PET-OMat-S (machine-learned potential) run on C4NbTaW2 [P2/m, #10], +0.5% isotropic strain within the (100) plane finished: atomic volume = 11 Å³/atom
r2SCAN+D3(BJ) run on Se4SnZr [P-3m1, #164], +2% isotropic strain within the (0001) plane finished: E_strained − E_unstrained = 8.283 meV/atom, mean in-plane stress σ∥ (positive = tensile) = 2.526 GPa
r²SCAN run on AuCs2O6Pt [Fm-3m, #225], under an applied pressure of 5 GPa finished: electronic DOS in a window of about ±0.2 eV centered on the Fermi energy = 1.081 states/eV per atom
PBE run on Tl-2201 [I4/mmm, #139], +3% biaxial strain parallel to (100), zero out-of-plane strain finished: mean in-plane stress σ∥ (positive = tensile) = 4.186 GPa
r²SCAN run on GeZrO4 [P-4m2] (remark: doubtful: it includes the strain energy of another functional's geometry) finished: formation energy = -2.5 eV per atom
GW (G0W0 from PBEsol) run on 2H delafossite copper gallium oxide, +0.8% isotropic strain within the (0001) plane finished: calculated Eg^dir = 2.618 eV [experiment: unstrained CuGaO2 (Pna21): band gap = 1.47 eV (powder, diffuse reflectance absorption edge)]
MEAM (force field) run on Fe2MnNi3 [Pmmm, #47], -0.75% isotropic strain within the (100) plane finished: E_strained − E_unstrained = 1.321 meV/atom, mean in-plane stress σ∥ (positive = tensile) = -2.468 GPa
PBEsol run on HgSe4Y2 [P3m1, #156], under an applied pressure of 1.5 GPa finished: atomic volume = 32 Å³/atom
SevenNet-l3i5 (machine-learned potential) run on CoNiPt2 [I-4m2, #119] finished: K0 = 236 GPa
r²SCAN run on MgSe3Zn2 [P3m1, #156] (remark: without LO-TO splitting) finished: highest optical phonon frequency at Γ = 313 cm⁻¹
PBE run on As5Ga5InSb [P3m1, #156] finished: atomic volume = 26 Å³/atom
PBE0@PBE run on GeLa2MgO6 [P4/mmm, #123] finished: calculated band gap Eg = 5.5 eV
PET-MAD-S 1.6 (machine-learned potential) run on B5N6Sc [P3m1, #156] (remark: doubtful: it includes the strain energy of another functional's geometry) finished: formation energy = -0.8 eV per atom
HSE06@PBE run on bixbyite-type alumina finished: calculated Eg^dir = 7.048 eV [experiment: Al2O3 (α, R-3c): band gap = 8.8 eV (300 K)]
r²SCAN run on AsLaRh [I4_1md, #109], uniaxial [110] strain of -1.5% finished: calculated band gap Eg = 0.0 eV
PBE run on O6PbSrZr2 [I-42m, #121], -3% isotropic strain within the (001) plane (remark: doubtful) finished: me* = 0.51 m_0